{"compound": "HfSiTe", "system": "sheet, +0.5% biaxial strain in its plane", "method": "SevenNet-0 (machine-learned potential)", "remark": "without LO-TO splitting", "top optical phonon [cm⁻¹]": 278}
{"compound": "Ba2ZrSnO6", "space_group": "Fm-3m", "system": "2 GPa", "method": "PET-OMat-S (machine-learned potential)", "volume [Å³ per atom]": 15}
{"compound": "ordered Sc0.25In0.25Al0.5N", "space_group": "P3m1", "system": "(10-10)-plane biaxial strain: -1%", "method": "DFT-PBEsol", "lattice constant c [Å]": 10.53, "density [g/cm³]": 4.497, "mean distance to the nearest neighbour [Å]": 1.956, "shortest distance from In to its first shell of neighbours [Å]": 2.085, "longest distance from In to its first shell of neighbours [Å]": 2.192, "strain normal to the (10-10) plane [%]": 0.879}
{"compound": "B2 CoFe", "system": "(001)-plane biaxial strain: -1%", "method": "SevenNet-l3i5 (machine-learned potential)", "volume [Å³ per atom]": 11, "experiment": "unstrained CoFe (Pm-3m): volume = 11.66 Å³/atom (diffraction)"}
{"compound": "Ba2SrSn3O9", "space_group": "P4/mmm", "system": "(001)-plane biaxial strain: -1.5%", "method": "DFT-PBEsol", "strain normal to the (001) plane [%]": 0.904}
{"compound": "La2BiAlO6", "space_group": "P4/mmm", "method": "DFT-PBEsol", "remark": "doubtful", "density of states within about 0.2 eV of the Fermi level [states/eV per atom]": 0.335}
{"compound": "Ba2TiPbO6", "space_group": "Amm2", "system": "+3% biaxial strain in the (001) plane, other dimensions held", "method": "LDA+U", "mean electron mass [electron masses]": 0.47}
{"compound": "Ca4CrO6", "space_group": "C2/c", "method": "PBE+U", "largest spin moment on one atom [μB]": 2.050}
{"compound": "SrGa2", "space_group": "P6/mmm", "method": "DFT-PBEsol", "lattice constant a [Å]": 4.315, "lattice constant c [Å]": 4.710, "density [g/cm³]": 4.964, "mean distance to the nearest neighbour [Å]": 2.804, "shortest distance from Ga to its first shell of neighbours [Å]": 2.491, "longest distance from Ga to its first shell of neighbours [Å]": 2.491, "experiment": "a = 4.344, c = 4.732 Å (AlB2 type)"}
{"compound": "MnFe2Co", "space_group": "Immm", "method": "MACE-MPA-0 (machine-learned potential)", "energy of formation [eV per atom]": 0.0}
{"compound": "AuSbSSe", "space_group": "R3m", "system": "at 3 GPa", "method": "PBEsol+D3", "computed band gap [eV]": 0.5}
{"compound": "Ag3PS4", "space_group": "Pmn21", "system": "(001)-plane biaxial strain: +3.6%", "method": "DFT-PBEsol", "mean electron mass [electron masses]": 0.22}
{"compound": "Ga2CO", "space_group": "R-3m", "method": "DFT-PBE", "energy of formation [eV per atom]": -0.1}
{"compound": "W3MoS2Se6", "space_group": "P3m1", "method": "PBE+D3(BJ)", "energy of formation [eV per atom]": -0.7}
{"compound": "CoIrSi4", "space_group": "R-3m", "method": "PET-OMat-S (machine-learned potential)", "shear modulus (Hill average) [GPa]": 51.93, "Young's modulus (Hill average) [GPa]": 140.8, "elastic constant C11 [GPa]": 225.2, "elastic constant C12 [GPa]": 109.3, "elastic constant C13 [GPa]": 139.6, "elastic constant C33 [GPa]": 240.2}
{"compound": "Rb3Bi2", "space_group": "C2/c", "method": "SevenNet-0 (machine-learned potential)", "volume [Å³ per atom]": 48}
{"compound": "ordered Ge1.5Si1.5N4", "space_group": "Pm", "system": "uniaxial strain ∥ [100]: +1.5%", "method": "DFT-PBEsol", "remark": "doubtful", "hole mass (harmonic mean over directions) [m_e]": 1.447}
{"compound": "TaNiSi", "space_group": "F-43m", "method": "SevenNet-0 (machine-learned potential)", "shear modulus (Hill average) [GPa]": 29.66, "Young's modulus (Hill average) [GPa]": 83.78, "elastic constant C11 [GPa]": 232.4, "elastic constant C12 [GPa]": 122.4, "elastic constant C44 [GPa]": 19.11, "Poisson's ratio (Hill average)": 0.412}
{"compound": "ordered In0.8Al0.2P", "space_group": "Cm", "system": "fixed In4AlAs5 cell", "method": "DFT-PBEsol", "mean distance to the nearest neighbour [Å]": 2.560, "mean distance from the P site to its 4 nearest neighbours [Å]": 2.601}
{"compound": "NiO", "space_group": "R-3m", "method": "WC", "largest spin moment on one atom [μB]": 1.356, "experiment": "ordered moment = 2 μB (rhombohedral, for Ni, neutron diffraction)"}
{"compound": "Sr3Ni2O5", "space_group": "Cm", "method": "PBE+U", "largest spin moment on one atom [μB]": 1.760}
{"compound": "GeBi2Se2Te2", "space_group": "I-4m2", "method": "DFT-r2SCAN", "energy of formation [eV per atom]": -0.1}
{"compound": "ordered Ga0.5Al0.5As0.5Sb0.5", "space_group": "R3m", "system": "shear strain of +4.5% between the [1-100] and [11-20] directions", "method": "SevenNet-l3i5+D3(BJ) (machine-learned potential)", "energy relative to the unstrained cell [meV/atom]": 4.279, "shear stress [GPa]": 1.187}
{"compound": "Ti7V", "space_group": "P-6m2", "method": "MEAM (force field)", "bulk modulus [GPa]": 113}
{"compound": "ordered Hf0.5Zr0.5GeSi", "space_group": "C2", "method": "DFT-PBEsol", "density of states within about 0.2 eV of the Fermi level [states/eV per atom]": 0.324}
{"compound": "Mg6S3SeTe2", "space_group": "P3m1", "method": "PET-OMAD-S (machine-learned potential)", "elastic constant C44 [GPa]": 10.43}
{"compound": "HfSi5N8", "space_group": "I-4", "method": "DFT-PBE", "volume [Å³ per atom]": 11}
{"compound": "Al2TeSe", "space_group": "R3m", "method": "PBE+D3(BJ)", "hole mass (harmonic mean over directions) [m_e]": 0.330}
{"compound": "ScMn5Sn2C2", "space_group": "I4/mmm", "system": "(110)-plane biaxial strain: +0.75%", "method": "DFT-PBE", "strain normal to the (110) plane [%]": -0.916}
{"compound": "RhPt2Pd2Au3", "space_group": "P2/m", "system": "(001)-plane biaxial strain: -2%", "method": "PET-OMat-S (machine-learned potential)", "volume [Å³ per atom]": 16}
{"compound": "VNbN2", "space_group": "P3m1", "method": "DFT (LDA)", "energy of formation [eV per atom]": -1.3}
{"compound": "ordered Sn0.5Ge0.5Si2N4", "space_group": "Pm", "method": "GFN1-xTB (tight binding)", "remark": "doubtful", "hole mass (harmonic mean over directions) [m_e]": 2.124}